DFT results

S1 Se1 Zr1, freestanding sheet; MS2 (remark: doubtful); ionisation energy 6.18 eV
monoclinic Al1 B1 N2 in Cm, #8, +1.6% (100) biaxial strain; PET-MAD-S 1.6 (machine-learned potential); ΔE vs. the undeformed cell 9.363 meV/atom; average in-plane stress (tensile positive) 10.38 GPa
hcp Al in P63/mmc; GGA-PBE; mean atomic volume 16.6 Å3/atom [measured: Al (Fm-3m): volume 16.41 Å³/atom (diffraction)]
Cl6 Mn1 Ni2, freestanding sheet; GGA-PBE; largest local spin magnetic moment μ_spin 4.478 μ_B